Compound & Symmetry & Case & Functional & Remark & Result & measured \\
\hline
rhombohedral Ga$_{2}$NP & R3m & (11-20)-oriented surface, 3.5 Å film & PBEsol & - & calculated E$_{g}$^dir 2.456 eV & - \\
cubic boron monoarsenide & F-43m & - & PBE & - & calculated energy gap 1.21 eV & band gap = 1.82 eV (zincblende) \\
IrCS4 & P21/c & (010) surface, 8.5 Å film & PBEsol & - & work function Φ 4.99 eV & - \\
trigonal SnSi$_{3}$C$_{4}$ & P3m1 & neutral Si vacancy defect (site 2 of 3), under -1.5% of biaxial strain in the (0001) plane (on the ordered crystal's own axes), 32-atom cell & PBEsol & - & calculated widest band gap in the vicinity of the Fermi level 0.461 eV; calculated HOMO-LUMO energy gap ΔE$_{HL}$ 0.000 eV & - \\
beta-gallium monosulfide & P6$_{3}$/mmc & freestanding sheet, 1 layer & PBE+D3(BJ) & - & calculated energy gap 2.55 eV & GaS (2H hexagonal, P63/mmc): band gap = 2.7 eV (few layers, 5 layers, spectroscopic imaging ellipsometry) \\
trigonal Pd$_{2}$In$_{3}$ & P-3m1 & (0001)-oriented surface, 5.6 Å film & PBE & - & surface formation energy 0.76 J m⁻² & - \\
LaBi3 & Pm-3m & (111) surface, 5.8 Å film & vdW-DF2 & - & work function Φ 4.06 eV & - \\
monoclinic ZrSnS$_{4}$ & C2/m & freestanding sheet, 1 layer & PBE+D3(BJ) & - & average nearest-neighbor distance 2.558 Å; out-of-plane distance between the outermost atoms 2.951 Å; cell length a 3.641 Å; b-axis length 6.387 Å & - \\
rhombohedral tetraboron carbide & - & neutral B vacancy defect (next to 5 B and 1 C), 30-atom cell, C-rich & PBE & doubtful: it includes the strain energy of another functional's geometry & defect formation enthalpy ΔH$_{f}$ 4.25 eV & - \\
tetragonal LaScAs$_{2}$O$_{8}$ & I-4m2 & - & MACE-MPA-0 (machine-learned potential) & - & compression modulus 111 GPa & - \\
wurtzite indium(III) antimonide & - & (11-20)-oriented surface, 9.2 Å film & LDA & - & electron affinity χ 3.93 eV & InSb (zincblende, F-43m): electron affinity = 4.72 eV (300 K) \\
wurtzite beryllia & - & (10-10)-oriented surface, 18.7 Å film & MACE-MPA-0 (machine-learned potential) & - & surface formation energy 1.42 J m⁻² & - \\